First-principles data

optB86b-vdW gives InSb (remark: without LO-TO splitting) a highest optical phonon frequency at Γ of 170 cm⁻¹. Experiment gives it a highest zone-centre phonon of 184.8 cm⁻¹.